Calculated properties

1. TiNi5 [C2/m]: HSEsol atomic volume 10.7 A^3/atom
2. SrTaNO2 [#46], -4.5% (001) biaxial strain: DFT (PBEsol) atomic volume 12.5 A^3/atom
3. Mn3NP [Cmcm], spins alternating (100) planes: HSE12 atomic volume 13.8 A^3/atom
4. TaFe4Zn [#216]: DFT-LDA atomic volume 11.7 A^3/atom
5. FePd3Ni4 [I4/mmm]: HISS atomic volume 13.5 A^3/atom
6. K2N2F [#12]: r²SCAN+rVV10 atomic volume 17.8 A^3/atom
7. SnGe4Pb7 [#156]: DFT (PBEsol) atomic volume 27.1 A^3/atom
8. Rb2Sb2OSe3 [#1]: DFT (r2SCAN) atomic volume 34.3 A^3/atom
9. CaMgPH [R-3m], +2% biaxial strain in the (0001) plane: DFT (PBEsol) atomic volume 18.6 A^3/atom
10. HfAlCN [#156]: MACE-MPA-0 (machine-learned potential) atomic volume 11.3 A^3/atom
11. PbCdSeTe [#115]: DFT-LDA atomic volume 35.0 A^3/atom
12. GaAlSe3 [#36], -1.2% (010) biaxial strain: r²SCAN+D3(BJ) atomic volume 22.3 A^3/atom
13. Ru4CoAl5 [#123]: DFT (PBEsol) atomic volume 12.8 A^3/atom
14. In3Al2As4Sb [#160]: DFT (r2SCAN) atomic volume 27.5 A^3/atom
15. Mg2CdHg2Te5 [#20]: PET-OMAD-S (machine-learned potential) atomic volume 34.0 A^3/atom
16. TiZr3Pt4 [#47]: DFT (PBEsol) atomic volume 17.6 A^3/atom
17. Hf8Co4As3P [#8]: PET-OMat-S (machine-learned potential) atomic volume 17.0 A^3/atom
18. pyrochlore calcium pyrotantalate, uniaxially strained by -0.8% along [111]: DFT (r2SCAN) atomic volume 12.9 A^3/atom; vs observed: unstrained Ca2Ta2O7 (Fd-3m): volume = 12.67 Å³/atom (diffraction)
19. C2Cl4N3P [#63], under 0.5 GPa pressure: SevenNet-l3i5+D3(BJ) (machine-learned potential) atomic volume 19.0 A^3/atom
20. tetragonal CHN, under 1 GPa pressure: optB86b-vdW atomic volume 11.5 A^3/atom
21. TaCr2B4 [#71]: DFT (PBEsol) atomic volume 8.6 A^3/atom
22. C4H6Se [#15]: SCAN+rVV10 atomic volume 10.6 A^3/atom
23. ZrPdCuTl [#216]: DFT (PBEsol) atomic volume 17.1 A^3/atom
24. Sc2ZnAl [#123]: DFT (r2SCAN) atomic volume 18.9 A^3/atom
25. Na4LiI5 [R-3m], -2% biaxial strain in the (11-20) plane: DFT (PBEsol) atomic volume 30.7 A^3/atom
26. Pd7Pb [Fm-3m], at 8 GPa: CHGNet 0.3.0 (machine-learned potential) atomic volume 15.5 A^3/atom
27. Ta3Ir2 [#123]: DFT (PBEsol) atomic volume 16.2 A^3/atom
28. BaSr3Pt4Te4 [#12], uniaxially strained by +1% along [010]: r²SCAN+D3(BJ)-ATM atomic volume 26.9 A^3/atom
29. La4Sc4Ge4CN [#65], uniaxially strained by +1.6% along [100]: DFT (PBEsol) atomic volume 22.1 A^3/atom
30. LaMnC2 [#76]: DFT (r2SCAN) atomic volume 14.5 A^3/atom
31. thortveitite-type magnesium pyroarsenate: DFT (PBEsol) atomic volume 11.9 A^3/atom; vs observed: volume = 11.77 Å³/atom (diffraction)
32. CaGa2Sb [#123]: DFT-LDA atomic volume 21.5 A^3/atom